S2O5F2 (P-421c): calculated and measured properties

Volume. Measurements give 14.55 Å³/atom (diffraction). Calculations give 13.87 Å³/atom with r2SCAN+rVV10.